Computed values

* Ti2CaSe5 (C2): GGA-PBEsol formation enthalpy -1.15 eV atom⁻¹
* TaNb4C2N3 (P-6m2): HSE formation enthalpy -0.88 eV atom⁻¹
* cesium pentafluoroaluminate (P4/mmm): WC formation enthalpy -3.24 eV atom⁻¹
* Ag3Cu (Pm-3m): PET-OMAD-S (machine-learned potential) formation enthalpy 0.07 eV atom⁻¹
* InAu (I4_1/amd): GGA-PBEsol formation enthalpy -0.08 eV atom⁻¹ [observed: InAu (phase not stated): formation enthalpy -10.8 kcal/mol (298.15 K)]
* Al2Ag3Au3 (P-62m): PET-OMAD-S (machine-learned potential) formation enthalpy -0.22 eV atom⁻¹
* Sn2HfC3 (P3m1): HSE formation enthalpy 0.42 eV atom⁻¹
* manganese disulfide (P-3m1): r²SCAN+rVV10 formation enthalpy -0.90 eV atom⁻¹ [observed: MnS2 (Pa-3): formation enthalpy -210 kJ/mol (298 K, thermochemical tables)]